Computed values

1. PaPdI6 (C2/m, #12): r²SCAN+rVV10 shifted to the HSE06 gap index of refraction at 589 nm 1.93
2. Co2Zr2Si (Cmmm, #65): r²SCAN + SOC Zr orbital magnetic moment (spin quantization axis along c) -0.007 μ_B, orbital moment μ_L of Zr for b-axis magnetisation -0.008 μ_B
3. α-As: DFT (r2SCAN) (remark: it relaxed far from the starting structure) effective isotropic shear modulus μ 13.2 GPa, elastic stiffness coefficient c11 114 GPa; vs experimental value: C11 123.6 GPa (α-As)
4. Zn2SrBa2 (Cmmm, #65): DFT (r2SCAN) electronic density of states at the Fermi level N(E_F) 0.73 per eV per atom, bare electronic specific heat coefficient γ 8.55 mJ/(mol K²)
5. Al2AuCo (P4/mmm, #123): DFT (r2SCAN) V_zz(Au) -12.1 ×10²¹ V/m², EFG asymmetry parameter η at the Au site 0.00
6. WLi2O4-IV (C2/c, #15): DFT (r2SCAN) rms displacement of O along the a axis at 298 K 0.095 angstrom, rms vibrational amplitude of O in the b direction at 298 K 0.095 angstrom, rms displacement of O along c at 298 K 0.092 angstrom
7. Hf33.33O66.67 glass (at.%), palladium-on-hafnium substitution (Pd(Hf)): hybrid DFT (HSE06) (remark: this method missed its lab check; a learned potential made the glass; often inside a band) trap level σ over sites (vertical transition -3 → -4, energies from E_v) 0.63 eV
8. Y4Al2O9 (P21/c), holes: HSE06 + SOC (remark: The holes are so heavy that they may hop rather than move in bands, which the calculation assumes) (PF/τ)_max (300 K) 8.6 ×10¹⁰ W/(m K² s), (PF/τ)_max (600 K) 9.5 ×10¹⁰ W/(m K² s), (PF/τ)_max (900 K) 9.2 ×10¹⁰ W/(m K² s)
9. Ga3Fe2La (Cmcm, #63): r²SCAN + SOC magnetocrystalline anisotropy K 0.51 MJ/m³, magnetocrystalline energy 0.17 meV per magnetic atom
10. W2LaRbO8 (C2/m, #12), niobium-on-tungsten substitution (Nb(W)), site 4h at 0 0.34 0.5, in the growth that favours it most: r²SCAN with HSE06 band edges formation energy for E_F in the middle of the band gap 0.42 eV
11. HgK2Br4 (Pbam, #55): r²SCAN+rVV10 unsigned quadrupole coupling constant (QCC) of Hg 270 MHz, frequency of the uppermost Hg NQR line 136 MHz
12. Tl2AuCl4 (P4/mmm), 197Au Mössbauer spectrum: r²SCAN+rVV10 ΔE_Q(Au) 2.36 mm/s, V_zz(Au) 22.2 ×10²¹ V/m², EFG asymmetry parameter η at the Au site 0.00
13. BiNi9Mn2 (P4/mmm, #123): r²SCAN + SOC magnetocrystalline anisotropy K 2.72 MJ/m³, magnetocrystalline energy 0.24 meV per magnetic atom, anisotropy field B_a 7.0 T, magnetic hardness parameter 1.89, theoretical maximum energy product 190 kJ/m³
14. V6MgO15 (P1, #1): r²SCAN+U C45 -0.2 GPa
15. tetragonal Zr3GeO8(001)/trigonal CaCd2P2(0001): r²SCAN+rVV10 with HSE06 band edges valence band offset (Zr3GeO8 relative to CaCd2P2) -4.56 eV, conduction band offset (Zr3GeO8 relative to CaCd2P2) -0.46 eV
16. Ir4Mg (I4/m, #87): DFT (r2SCAN) unsigned quadrupole coupling constant (QCC) of Ir 147 MHz, frequency of the uppermost Ir NQR line 78.6 MHz
17. CoAg2Ba2O2Se2 (I4/mmm, #139): hybrid DFT (HSE06) calculated band gap 1.89 eV; vs experimental value: band gap 1.49 eV (optical)
18. Ga2IrCa8 (C2/m, #12): DFT (r2SCAN) V_zz(Ir) 6.94 ×10²¹ V/m², EFG asymmetry parameter η at the Ir site 0.17, unsigned quadrupole coupling constant (QCC) of Ir 137 MHz, frequency of the uppermost Ir NQR line 68.8 MHz
19. Zn5AuNi4 (P4/mmm, #123), gold-197 Mössbauer spectra: DFT (r2SCAN) ΔE_Q(Au) 1.65 mm/s, V_zz(Au) 15.5 ×10²¹ V/m², EFG asymmetry parameter η at the Au site 0.00
20. Al2AuRu (P4/mmm, #123), gold-197 Mössbauer spectra: DFT (r2SCAN) ΔE_Q(Au) -2.30 mm/s, V_zz(Au) -21.7 ×10²¹ V/m², EFG asymmetry parameter η at the Au site 0.00
21. Sb15Te20.4S64.6 glass (at.%): hybrid DFT (HSE06) (remark: a learned potential made the glass; the network and its density may be an artifact of the potential) calculated bandgap energy with band tails omitted 1.909 eV
22. MnNi3Zn2 (P4/mmm): r²SCAN + SOC Mn orbital magnetic moment (spin quantization axis along c) 0.015 μ_B, orbital moment of Mn for a-axis magnetisation 0.014 μ_B
23. Lu2C3N6 (R-3c, #167), at 300 K: DFT (r2SCAN) median phonon MFP for thermal transport 46 nm, median lifetime of heat-carrying phonons 19 ps
24. V9S8 (P1, #1): DFT (r2SCAN) Curie–Weiss θ -1670 K, spin-wave bandwidth 593 meV, maximum spin wave speed c_max 76 km s⁻¹, slowest spin-wave velocity v_sw 45 km s⁻¹
25. Ir6HfSc5 (Immm, #71): DFT (r2SCAN) V_zz(Hf) 2.26 ×10²¹ V/m², EFG asymmetry parameter η at the Hf site 0.69, unsigned quadrupole coupling constant (QCC) of Hf 185 MHz, frequency of the uppermost Hf NQR line 37.5 MHz
26. Au2IrCoLa5 (Cmc2_1, #36), iridium-193 Mössbauer spectra: DFT (r2SCAN) ΔE_Q(Ir) -1.50 mm/s, V_zz(Ir) -8.89 ×10²¹ V/m², EFG asymmetry parameter η at the Ir site 0.77
27. luzonite-type In3GaAs4 (P-43m), Ga vacancy: hybrid DFT (HSE06) ε(3+/+) − E_v 0.10 eV, E_c − ε(3+/+) 0.48 eV, ε(+/0) − E_v 0.58 eV, E_c − ε(+/0) 0.00 eV
28. CaCoOsO6 (P312), 189Os Mössbauer spectrum: DFT (r2SCAN) electric quadrupole interaction parameter eQV_zz for osmium -11.95 mm/s, V_zz(Os) -16.8 ×10²¹ V/m², EFG asymmetry parameter η at the Os site 0.10
29. Fe5O8 (C2/m, #12): DFT (r2SCAN) Curie–Weiss θ -1210 K
30. AlN0.27O1.09/WSe2 monolayer gate stack: DFT (r2SCAN) (remark: a learned potential made the glass; this method failed its lab check) density ρ of the insulating film 2.942 g/cm³, insulator ε_∞ 2.980
31. Mg2CeH7 (P4_12_12, #92): r²SCAN and PBEsol+U total (electronic + ionic) dielectric constant 17.6
32. Fe4TmBaO7 (P2_1, #4): DFT (r2SCAN) magnetic ordering temperature in the mean-field approximation with 4f moments omitted 366 K